First-principles data

GGA-PBEsol gives ScBiO3 (Cc) (+3% biaxial strain in the (001) plane) an a of 10.12 Å, a unit cell dimension b of 5.956 Å, a unit cell dimension c of 9.889 Å, a crystallographic density Dx of 7.152 g/cm3, a ⟨dNN⟩ of 2.110 Å and a d_min(Bi–first shell) of 2.176 Å. optB86b-vdW predicts that the platinum nickel silicide PtNi₂Si (I4/mcm, tetragonal) has an atomic volume of 12.1 Å³ per atom. r²SCAN+D3(BJ) predicts that Si1 Te1 (Cmc2₁, orthorhombic) has a lowest ω_opt(Γ) (< 0 if imaginary) of 56.97 1/cm. GGA-PBEsol gives Ga1 H1 P1 Rb1 (P6₃mc, hexagonal) (in the RbAlPH lattice) a calculated bandgap energy of 1.68 eV. PET-OMat-S (machine-learned potential) predicts that As2 Be1 Mg1 P2 Sn2 (P1, triclinic) (remark: without LO-TO splitting) has a highest phonon wavenumber at q = 0 (without LO–TO splitting) of 524 1/cm. PET-MAD-S 1.6 (machine-learned potential) predicts that As2 Cu2 Ga4 S1 Se3 (C2, monoclinic) has a formation enthalpy of -0.54 eV/atom. In experiments on CrSe2 (1H (trigonal prismatic) monolayer, P63/mmc), the band gap is 0.75 eV (monolayer, film, nanostructure, scanning tunneling spectroscopy). HISS gives the chromium selenide CrSe₂ (Pa3̄, cubic) (in the CrS₂ lattice) a calculated bandgap energy of 0.00 eV. r²SCAN gives V₆CuAu intermetallic (Pm3̄, cubic) a crystallographic density Dx of 8.677 g/cm3, a ⟨dNN⟩ of 2.407 Å, an a of 4.767 Å and a mean Cu-site bond distance (CN = 12) of 2.651 Å. r²SCAN predicts that S2 Sc3 Se2 (C2/m, monoclinic) (+1% equibiaxial strain in (001)) (remark: without LO-TO splitting) has a highest phonon wavenumber at q = 0 (without LO–TO splitting) of 306 1/cm. PET-OMAD-S (machine-learned potential) gives the potassium sodium cadmium selenide KNaCdSe₂ (I4̄m2, tetragonal) a shear modulus (VRH average) of 5.68 GPa, a VRH Young's modulus of 15.62 GPa, an elastic stiffness coefficient c11 of 47.53 GPa, an elastic stiffness coefficient c12 of 10.07 GPa, an elastic stiffness coefficient c13 of 9.68 GPa and an elastic stiffness coefficient c33 of 35.72 GPa. HLE17 predicts that FrCsAt2 (P4/mmm) (-1.6% biaxial strain in the (001) plane) has a calculated min. direct gap of 4.061 eV. HISS predicts that the calcium silver magnesium silicide CaAgMgSi₂ (I4̄m2, tetragonal) (remark: without LO-TO splitting) has a highest phonon wavenumber at q = 0 (without LO–TO splitting) of 477 1/cm.